DFT results

Ag3Co3SeS5 (space group Cm, monoclinic) | PBEsol (remark: doubtful: the cell and its end members may not have kept one structure) | formation energy referenced to the R-3m phases of AgCoS2 and AgCoSe2 6.431 meV atom⁻¹
ordered Si1.5Ge0.5C (space group I-4m2, tetragonal) | HSE06 | cell volume per atom 13.2 A^3/atom
Sr2Ca2Sb2S (space group I4/mmm, tetragonal) | r2SCAN | directionally averaged hole effective mass (harmonic mean) 0.407 m₀
Cs3Na3H4F2 (space group Amm2) | r2SCAN | directionally averaged hole effective mass (harmonic mean) 1.370 m₀ | highest zone-center phonon frequency of the computed cell 822.3 cm^-1
beta-Ge3N4 (space group P63/m), -3% biaxial strain in the (10-10) plane, other dimensions held | evGW0@r2SCAN | calculated bandgap 4.85 eV
NiRu3Co4 (space group C222) | optPBE-vdW | cell volume per atom 12.0 A^3/atom
Cs2PbGeBr6 (space group R-3, rhombohedral), at a pressure of 3 GPa | PBEsol | cell volume per atom 32.6 A^3/atom
KNa2BiBr6 (space group R3, rhombohedral), biaxially strained by +0.8% in the (0001) plane | r2SCAN | lowest zone-center optical phonon frequency (negative if imaginary) 43.92 cm^-1
LaPdGa6 (space group P4/mmm, tetragonal) | r2SCAN | cell volume per atom 19.0 A^3/atom
yttrium orthoaluminate (YAlO3) (space group P3m1, trigonal), biaxially strained by -1% in the (0001) plane | r2SCAN | cell parameter a 3.273 angstrom | length of lattice vector c 6.529 angstrom | density 4.493 g cm⁻³ | nearest-neighbor distance averaged over all atoms 1.945 angstrom | shortest bond length from Al to its first coordination sphere 1.757 angstrom | distance from aluminum to the furthest atom in its first coordination sphere 1.909 angstrom [experiment: unstrained YAlO3 (perovskite, Pnma): density = 5.35 g/cm³ (from unit-cell volume)]
cadmium oxide (CdO) (space group Fm-3m, cubic) | vdW-DF3-opt2 | cell volume per atom 13.3 A^3/atom [experiment: volume = 12.94 Å³/atom (diffraction)]
Hf2PbSiO8 (space group Cmm2, orthorhombic) | PET-OMat-S (machine-learned potential) (remark: without LO-TO splitting) | highest optical phonon frequency at Γ 765 cm^-1
KZrF5 (space group Immm, orthorhombic), biaxially strained by -1.5% in the (001) plane | r2SCAN | cell parameter a 4.125 angstrom | cell parameter along the b axis 7.305 angstrom | length of lattice vector c 9.127 angstrom | density 2.720 g cm⁻³ | nearest-neighbor distance averaged over all atoms 2.080 angstrom | shortest bond length from Zr to its first coordination sphere 1.973 angstrom
YSc3In2N6 (space group P3m1, trigonal) | PBEsol | heat of formation -1.25 eV/atom
cubic Ca3PCl3 | r2SCAN | isotropic Poisson ratio (VRH) 0.222 | longitudinal acoustic velocity (polycrystalline average) 5.997 km s⁻¹ | transverse elastic wave velocity in the polycrystal 3.587 km s⁻¹ | Debye temperature from elastic constants 397.5 K
Ti4MoV3C4 (space group R3m) | rev-vdW-DF2 | electronic DOS in a window of about ±0.4 eV centered on the Fermi energy 0.852 states/eV per atom